DFT results

Experimentally, LaFeO3 (Pnma) has a volume of 12.11 Å³/atom (diffraction). Within r2SCAN+U, orthorhombic LaFeO3 (space group #62) is found to have a volume of 12 Å³/atom.
In the lab, InBO3 (R-3c) shows a volume of 10.36 Å³/atom (296 K, diffraction). calcite-type InBO3 was studied in DFT (r2SCAN), where its volume equals 10 Å³/atom.
Li6Au3In (space group #11) was studied in DFT (r2SCAN), where its volume equals 16 Å³/atom.
Measurements on Ag2HgI4 (P-42m) find a volume of 36.41 Å³/atom (diffraction). Ag2HgI4 (space group P-42m) was studied in r2SCAN+rVV10, where its volume equals 37 Å³/atom.
Within r2SCAN+rVV10, BaCoRuP2 (space group I-4m2) is found to have a volume of 19 Å³/atom.
Within r2SCANh, Ga2TeS2 (space group #109) is found to have a volume of 26 Å³/atom.
Pu2Ga3Al (space group #194) was studied in DFT (r2SCAN), where its volume equals 20 Å³/atom.
When NaMgSb (P4/nmm) is measured, the volume is 27.57 Å³/atom (diffraction). NaMgSb (space group #129) was studied in rev-vdW-DF2, where its volume equals 27 Å³/atom.
Li2ZnSnTe4 (space group I-42m) was studied in hybrid DFT (HSE06), where its volume equals 31 Å³/atom.
In experiments on Nb2O5 (C2/c), the volume is 11.91 Å³/atom (diffraction). N-Nb2O5 (space group C2/m) was studied in r2SCAN+rVV10, where its volume equals 14 Å³/atom.
AgAlTeS (space group #9) was studied in r2SCAN+rVV10, where its volume equals 25 Å³/atom.
Within r2SCAN+rVV10, ZnAlAsS (space group R3m) is found to have a volume of 21 Å³/atom.
Within r2SCANh, Cu2GaO2(BO3) (space group P21/c) is found to have a volume of 10 Å³/atom.
Experimentally, ZrPt3 (Pm-3m) has a volume of 15.88 Å³/atom (diffraction). Within DFT (r2SCAN), D024 ZrPt3 is found to have a volume of 16 Å³/atom.
Within DFT (r2SCAN), Sc3PdCu8 (space group P3m1) is found to have a volume of 14 Å³/atom.
Ti2GaN (space group #194) was studied in r2SCAN+rVV10, where its volume equals 13 Å³/atom.
Within DFT (r2SCAN), ErNi2P2 (space group #139) is found to have a volume of 14 Å³/atom.
chalcopyrite CuBSe2 (space group I-42d) was studied in DFT (r2SCAN), where its volume equals 17 Å³/atom.
Ge(SeO3)2 (space group #14) was studied in r2SCANh, where its volume equals 14 Å³/atom.
Within r2SCANh, Sc2MoO6 (space group P42/mnm) is found to have a volume of 12 Å³/atom.
Within DFT (r2SCAN), Ba2Pd12As7 (space group #147) is found to have a volume of 18 Å³/atom.
Within DFT (r2SCAN), antiperovskite Co3CuN is found to have a volume of 10 Å³/atom.
Tl2SnP2S6 (space group #164) was studied in r2SCAN+rVV10, where its volume equals 24 Å³/atom.
Experimentally, CeSiO4 (I41/amd) has a volume of 12.49 Å³/atom (diffraction). CeSiO4 (space group I41/amd) was studied in r2SCAN+rVV10, where its volume equals 13 Å³/atom.